First-principles data

compound; space group; system; theory; volume [Å³ per atom]; experiment
Pb3SnSeSTe2; No. 6; Pm atomic arrangement with 40% mixed pairs; HSE06; 30.9; -
orthorhombic tin monosulfide; No. 62; -; r²SCAN; 25.6; volume = 24.31 Å³/atom (diffraction)